orthorhombic Ag2GeS3 in Cmc2_1 by r²SCAN => calculated least direct gap 1.13 eV [measured: smallest direct gap = 2.13 eV (powder, UV-vis diffuse reflectance)]
cubic spinel cadmium chromite by r²SCANh => calculated least direct gap 3.67 eV
orthorhombic LuLa3Se6 in Pnnm, r2SCAN+rVV10 optimized structure by DD-r²SCANH with spin-orbit coupling => calculated least direct gap 1.23 eV [measured: band gap = 1.26 eV (powder, diffuse reflectance)]
α-tin(II) selenide by HSE06+D3 => calculated least direct gap 0.90 eV [measured: smallest direct gap = 1.07 eV (orthorhombic (GeS-type, Pnma), single crystal, 20 K, photoreflectance)]
MgCr2O4 in Fd-3m by r²SCAN => calculated least direct gap 2.78 eV [measured: MgCr2O4 (Fd-3m): band gap = 3.1 eV (nanostructure)]
orpiment (diarsenic trisulfide), r2SCAN+rVV10 optimized structure by an optimally tuned hybrid with spin-orbit coupling => calculated least direct gap 3.19 eV [measured: As2S3 (phase not stated): smallest direct gap = 2.9 eV (single crystal, optical absorption and reflectivity)]
rock-salt rubidium hydride by HSE06+D3 => calculated least direct gap 3.88 eV [measured: optical gap = 4.91 eV (at an unstated temperature, by optical transmission)]
zinc-blende CdTe in F-43m, on the r2SCAN+rVV10 structure by DD-RSH-CAM with spin-orbit coupling => calculated least direct gap 1.67 eV [measured: band gap = 1.44 eV (cubic, direct)]
monoclinic In2Li2GeSe6 in Cc, r2SCAN+rVV10 optimized structure by CAM-B3LYP => calculated least direct gap 4.77 eV [measured: band gap = 2.3 eV]
cotunnite-type lead dibromide in Pnma, r2SCAN+rVV10 optimized structure by PBE0 => calculated least direct gap 4.85 eV [measured: optical gap = 3.97 eV (8 K, polarized reflectance)]
matlockite-type bismuthyl bromide, r2SCAN+rVV10 optimized structure by HSE06 => calculated least direct gap 3.30 eV [measured: smallest direct gap = 3.0 eV (293 K, optical absorption)]
monoclinic Ta2K3AsS11 in Cc by HSE06 => calculated least direct gap 2.90 eV [measured: optical gap = 2.21 eV (powder, electronic absorption spectroscopy)]
rhombohedral BaLiB9O15 in R-3c, structure from r2SCAN relaxation by G0W0 from r²SCAN => calculated least direct gap 8.99 eV
tetragonal EuLi2GeS4 in I-42m by PBE0 => calculated least direct gap 2.99 eV
SiS2-type beryllium bromide by PBE => calculated least direct gap 5.24 eV
chalcopyrite CdGeAs2 in I-42d, on the r2SCAN+rVV10 structure by G0W0 from r²SCAN, plus r²SCAN's shift by spin-orbit coupling => calculated least direct gap 0.37 eV [measured: band gap = 0.57 eV]
monoclinic CdNa2Ge2S6 in Cc by PBE+D3 => calculated least direct gap 2.25 eV
monoclinic K4GeP4S12 in C2/c by B3LYP (remark: it relaxed far from the starting structure) => calculated least direct gap 3.76 eV
Mg2GeSe4 in Pnma, on the r2SCAN structure by G0W0 from HSE06 => calculated least direct gap 3.33 eV [measured: band gap = 2.02 eV (orthorhombic, single crystal)]
orthorhombic NaScSe2O6 in Pnma, structure from r2SCAN relaxation by G0W0 from r²SCAN => calculated least direct gap 6.65 eV [measured: optical gap = 5.5 eV (298 K, UV-vis diffuse reflectance)]
antifluorite lithium telluride by r²SCAN0 => calculated least direct gap 5.05 eV
α-Zn3P2 in P42/nmc, on the r2SCAN structure by PBE0 => calculated least direct gap 1.81 eV [measured: band gap = 1.5 eV (tetragonal, direct)]
alpha-MoO3 in Pnma, on the r2SCAN+rVV10 structure by HISS => calculated least direct gap 4.93 eV [measured: MoO3 (orthorhombic alpha-MoO3, Pnma): smallest direct gap = 3.2 eV (nanostructure, diffuse reflectance spectroscopy)]
tetragonal lanthanum oxybromide in P4/nmm, structure from r2SCAN relaxation by PBE0 => calculated least direct gap 6.02 eV [measured: band gap = 5.35 eV (powder, diffuse reflectance)]